First-principles data

Calculations on a two-dimensional crystal of TiSeTe with r2SCAN meta-GGA (remark: doubtful) yield an ionization energy of 5.6 eV.
With PW91, we obtain for TiW (space group P4/mmm) a density of states within about 0.2 eV of the Fermi level of 1.203 states/eV per atom, a mean Fermi velocity of 3.914 10⁵ m/s, a spin polarisation near the Fermi level of -2.53 % and a largest spin moment on one atom of 0.301 μB.
With r²SCAN+rVV10, we obtain for 1T-HfSe₂ (space group P3̄m1) a volume of 25 Å³ per atom.
With GGA-PBE, we obtain for Ta₃C₂ (space group R3m) a lowest optical phonon at the zone centre (negative if imaginary) of 91.44 cm⁻¹.
With PBE+D3(BJ), we obtain for NbWMoS₆ (space group Cm) a density of states within about 0.2 eV of the Fermi level of 0.339 states/eV per atom.
With HSE06@PBE, we obtain for ordered CdSe₀.₅Te₀.₅ (space group Cm) (+2% equibiaxial strain in (001), other strain components zero) a calculated band gap of 1.1 eV.
Calculations on MnFe₄B₂P (space group I4/mcm) (biaxially strained by -4.5% in the (100) plane) with DFT-LDA yield a density of states within about 0.4 eV of the Fermi level of 1.100 states/eV per atom, a spin polarisation near the Fermi level of -8.93 % and a largest spin moment on one atom of 1.378 μB.
With PBE+D3(BJ), we obtain for WTiSe3Te (space group P3m1) a density of 7.711 g/cm³, a mean distance to the nearest neighbour of 2.579 Å, a lattice constant a of 3.417 Å, a lattice constant c of 12.70 Å and a mean distance from the Ti site to its 6 nearest neighbours of 2.552 Å.
With GGA-PBE, we obtain for SnSi2O6 (space group C2) (-2.25% biaxial strain in the (001) plane) a hole mass (harmonic mean over directions) of 3.140 m_e.
With GGA-PBE, we obtain for LiMn₂N₂F₂ (space group Cm) (biaxially strained by +0.5% in the (001) plane) (remark: not the ground state; doubtful: the gap is so narrow that the bands may be inverted) a hole mass (harmonic mean over directions) of 6.226 m_e.
Calculations on PbSnSeTe (space group R3m) with vdW-DF yield a lowest optical phonon at the zone centre (negative if imaginary) of 43.39 cm⁻¹.
Calculations on TiMoN₂ (space group P6₃/mmc) (-3% equibiaxial strain in (0001), other strain components zero) with GGA-PBE (remark: without LO-TO splitting) yield a highest zone-center phonon of 646 cm⁻¹.
Calculations on TaMoTe₄ (space group P6̄m2) (biaxially strained by +2.4% in the (0001) plane) with rev-vdW-DF2 yield a density of states within about 0.2 eV of the Fermi level of 0.528 states/eV per atom, an energy relative to the unstrained cell of 12.03 meV/atom and a mean in-plane stress, positive in tension of 3.121 GPa.
With GGA-PBE, we obtain for MgGa₂Se₄ (space group I4̄2m) a calculated band gap of 1.1 eV. In the lab, MgGa2Se4 (defect chalcopyrite-like, tetragonal, I-4) shows a band gap of 2.96 eV (powder, 300 K, UV-Vis-NIR diffuse reflectance).
Calculations on W₂Mo₂S₇Se (space group Pm) (ε_[010] = -2%, uniaxial) with WC yield a calculated band gap of 0.8 eV.
With PBEsol+U, we obtain for Ba₂SrTi₃O₉ (space group P4mm) a calculated band gap of 2.0 eV.
With DFT-LDA, we obtain for ScBiO₃ (space group Cc) an electron effective mass of 0.50 electron masses.
With rigid-ion Morse (force field), we obtain for MnCr₂O₄ (space group F4̄3m) (biaxially strained by +1% in the (001) plane) a volume of 11 Å³ per atom. Experiment gives unstrained MnCr2O4 (Fd-3m) a volume of 10.72 Å³/atom (diffraction).
With AM05, we obtain for InYSb₂N₄ (space group Pmm2) a calculated band gap of 0.0 eV.
With GGA-PBE, we obtain for Cu₂NiSn (space group F4̄3m) a formation energy of 0.0 eV per atom. In experiments on Cu2NiSn (alloy, Fm-3m), the formation enthalpy is -56.39 kJ/mol (298 K, tin solution drop calorimetry).
With SevenNet-l3i5+D3(BJ) (machine-learned potential), we obtain for BaCaZrTiO₆ (space group F4̄3m) a formation energy of -3.2 eV per atom.
Calculations on Cr (space group Im-3m) with WC (remark: doubtful) yield a density of states within about 0.2 eV of the Fermi level of 0.706 states/eV per atom and a mean Fermi velocity of 5.231 10⁵ m/s.
With PET-OMAD-S (machine-learned potential), we obtain for TiTaRuCu (space group F4̄3m) (biaxially strained by -2.4% in the (001) plane) an energy relative to the unstrained cell of -2.637 meV/atom and a mean in-plane stress, positive in tension of 1.242 GPa.
With SCAN, we obtain for Ge₂C₃ (space group R3m) (remark: doubtful: it includes the strain energy of another functional's geometry) a formation energy of 0.8 eV per atom.
Calculations on PbTiO3 (space group Amm2) with r2SCAN meta-GGA (remark: doubtful) yield a mean distance from the Pb site to its first shell of neighbours of 2.435 Å.
Calculations on Cd₄SeSTe₂ (space group Pm) with DFT-LDA (remark: doubtful: it includes the strain energy of another functional's geometry) yield a formation energy of -0.4 eV per atom.
With GGA-PBE, we obtain for SrRuO3 (space group Cmcm) (remark: doubtful: it includes the strain energy of another functional's geometry) a formation energy of -1.8 eV per atom.
Calculations on ZrGeSi2O8 (space group C2/m) with r2SCAN meta-GGA yield a volume of 9 Å³ per atom.
Calculations on KSbS₂ (space group C2/c) (shear strain of +1.12% between the [001] and [010] directions) with MACE-MPA-0 (machine-learned potential) yield an energy relative to the unstrained cell of 0.049 meV/atom and a shear stress of 0.048 GPa.
With GGA-PBE, we obtain for ScCu₂InO₄ (space group P3̄m1) (+2% equibiaxial strain in (0001), other strain components zero) an energy relative to the unstrained cell of 8.217 meV/atom and a mean in-plane stress, positive in tension of 4.574 GPa.
With HSE06@PBE, we obtain for hexagonal InGaO₃ (under 3 GPa pressure) a calculated band gap of 3.3 eV. In the lab, InGaO3 (β-Ga2O3 type, C2/m) at ambient pressure shows a band gap of 3.3 eV (approximate).
With GGA-PBEsol, we obtain for Ca₂NF (space group P3̄m1) (remark: doubtful) a hole mass (harmonic mean over directions) of 1.247 m_e.